PET-OMat-S (machine-learned potential) gives ZnSnBi₂ (#122) a volume of 36.3 Å3/atom. MS0 predicts that IrRhAl₄ (#12) has a volume of 13.9 Å3/atom. LAK gives Mo₂Al₃ (#83) a volume of 15.5 Å3/atom. r²SCANh gives Sr₂CaGeO (#123) a volume of 24.0 Å3/atom. MACE-MPA-0 (machine-learned potential) predicts that Mg₆Zr₂NbPb₃ (#12) has a volume of 21.8 Å3/atom. r²SCAN+D3(BJ)-ATM gives Li₂S (#62) a volume of 14.0 Å3/atom. Experiment gives Li2S (Fm-3m) a volume of 15.62 Å³/atom (diffraction). DFT-PBEsol predicts that WTaC₂ (#25) has a volume of 10.8 Å3/atom. DFT (r2SCAN) gives ordered CdSe₀.₅Te₀.₅ (#156) a volume of 32.0 Å3/atom. DFT (r2SCAN) gives SrCuSeF (#129) a volume of 18.1 Å3/atom. Experiment gives SrCuSeF (P4/nmm) a volume of 18.25 Å³/atom (diffraction). DFT-PBEsol gives Li₂SiSSe₂ (#36) a volume of 21.4 Å3/atom. DFT-PBEsol predicts that In₂O₃ (#194) (at a pressure of 4 GPa) has a volume of 13.1 Å3/atom. Experimentally, In2O3 (R-3c) at ambient pressure has a volume of 12.61 Å³/atom (diffraction). hybrid DFT (HSE06) gives LaAg2GaS4 (I-4) a volume of 25.4 Å3/atom. PET-OMat-S (machine-learned potential) gives CaNiZnSi₂ (#119) a volume of 16.4 Å3/atom. hybrid DFT (HSE06) gives HfScAu₈Zn₂ (#2) (at a pressure of 3 GPa) a volume of 17.2 Å3/atom. DFT-PBEsol gives Hf₃Pd (#123) a volume of 19.4 Å3/atom. MS2 predicts that YPt2Zn (P4/mmm) has a volume of 17.1 Å3/atom.